Formula & Space group & Theory & Result & measured \\
\hline
Sc$_{8}$Sn$_{2}$Te (scandium tin telluride) & #12 & r²SCAN & mean Bader effective charge Q$_{B}$ of Sc 0.85 e; mean Bader effective charge Q$_{B}$ of Sn -2.21 e; mean Bader effective charge Q$_{B}$ of Te -1.69 e & - \\
Ag$_{3}$BiO$_{3}$ (silver bismuth oxide) & #80 & r²SCAN & volume 16.0 Å3/atom & volume = 15.83 Å³/atom (diffraction) \\
ZrNiRuAl & F-43m & r²SCAN & Re(ε) at 633 nm 6.7; dielectric loss factor ε″ at 633 nm wavelength 15 & - \\
Na$_{4}$SnTe$_{4}$ (sodium tin telluride) & #19 & r²SCAN+rVV10 & E above hull 0.0 meV atom⁻¹; cohesive energy (E$_{coh}$) 2.85 eV per atom; mass per unit volume 4.21 g/cm3; formation energy with SOC -0.840 eV per atom & density = 4.097 g/cm³ (orthorhombic, X-ray density) \\
Cs5Au4F & I4 & r²SCAN & nearest-neighbour bond length d(Cs–F) 2.89 Å; nearest-neighbour bond length d(Cs–Au) 3.51 Å & - \\
P$_{4}$SiSr$_{3}$ & #62 & r²SCAN & elastic tensor component C$_{44}$ 28.9 GPa; elastic tensor component C$_{55}$ 22.1 GPa; elastic tensor component C$_{66}$ 42.1 GPa & - \\
BaLaAgTeS2 & Cmcm & r²SCAN+rVV10 shifted to the HSE06 gap & real part of the refractive index for E ∥ a at 589 nm 2.74; refractive index along the b axis at 589 nm 2.65; c-axis refractive index at 589 nm 2.66 & - \\
Ga2AlCrO6 & R3 & r²SCAN+U & nearest-neighbour bond length d(Al–O) 1.88 Å; nearest-neighbour bond length d(Ga–O) 1.90 Å; nearest-neighbour bond length d(Cr–O) 1.97 Å & - \\